First-principles data

GeSb2Te4 (space group R-3m, no. 166), (0001) biaxial strain, ε = +4.5% by LDA (VWN) => density of states within about 0.2 eV of the Fermi level 0.499 states/eV per atom
beta-SnSe (space group Cmcm), -3% biaxial strain in the (001) plane by r2SCAN+rVV10 (remark: doubtful: the gap is so narrow that the bands may be inverted) => hole mass (harmonic mean over directions) 0.091 m_e; vs experiment: unstrained SnSe (orthorhombic, Pnma): hole mass = 0.15 m_e (density-of-states)
TaPtTe5 (space group Cmcm), -1.5% biaxial strain in the (010) plane by r2SCAN+D3(BJ) => lattice constant a 3.687 Å, lattice constant b 13.62 Å, lattice constant c 15.27 Å, density 8.782 g/cm³, mean distance to the nearest neighbour 2.701 Å, shortest distance from Ta to its first shell of neighbours 2.822 Å
rock-salt SrO (space group Fm-3m, no. 225) by DFT (LDA) => volume 16.4 Å³/atom; vs experiment: volume = 17.19 Å³/atom (298 K, diffraction)
SrRuO3 (space group P2_1/m, no. 11) by DFT (LDA) => volume 12.0 Å³/atom; vs experiment: SrRuO3 (Pnma): volume = 12.08 Å³/atom (diffraction)
FeCu4S5 (space group I-4, no. 82) by DFT-r2SCAN => volume 17.5 Å³/atom
orthorhombic U by PBEsol+SOC => density of states within about 0.2 eV of the Fermi level 2.175 states/eV per atom, mean Fermi velocity 2.576 10⁵ m/s, shear modulus (Hill average) 127.0 GPa, Young's modulus (Hill average) 303.0 GPa, Poisson's ratio (Hill average) 0.193, longitudinal speed of sound in a polycrystal 4.035 km/s; vs experiment: shear modulus = 83.4 GPa (polycrystal, 298 K, as cast), Young's modulus = 208 GPa, Poisson's ratio = 0.252 (polycrystal), longitudinal speed of sound = 3370 m/s, or 3.37 km/s (α)
ordered Cd0.5Zn0.5S0.5Se0.5 (space group P6_3mc, no. 186), at the lattice parameters of MgZnSSe by HSE06+BSE => median energy of the optical transitions 5.606 eV
SrYMg4Pt2 (space group Amm2, no. 38) by DFT-PBEsol => volume 22.5 Å³/atom
Sr4CrFeO6 (space group C2/m, no. 12), uniaxial ε_[001] = +1.6%, ε_⊥ = 0 by DFT (LDA) => largest spin moment on one atom 3.342 μB
Ga6BAs7 (space group R3m), on the lattice of Al6BAs7 by MS1 => computed smallest direct gap 0.300 eV
CN (space group P-6m2, no. 187) by TPSS => density of states within about 0.2 eV of the Fermi level 0.169 states/eV per atom, mean Fermi velocity 12.24 10⁵ m/s
GdY2Ag3In3 (space group Amm2, no. 38), (001) biaxial strain, ε = -0.5% by DFT-PBEsol => density of states within about 0.2 eV of the Fermi level 0.456 states/eV per atom, spin polarisation near the Fermi level -6.57 %, largest spin moment on one atom 6.815 μB, energy relative to the unstrained cell 0.548 meV/atom, mean in-plane stress, positive in tension -0.686 GPa
Sn2H7N3O2 (space group P-1) by rVV10 => lowest optical phonon at the zone centre (negative if imaginary) 32.23 cm⁻¹
TaIrCuIn (space group F-43m, no. 216) by optPBE-vdW => lowest optical phonon at the zone centre (negative if imaginary) 102.3 cm⁻¹
Rb3MnO4 (space group I-42m) by SevenNet-0+D3(BJ) (machine-learned potential) => lowest optical phonon at the zone centre (negative if imaginary) -62.45 cm⁻¹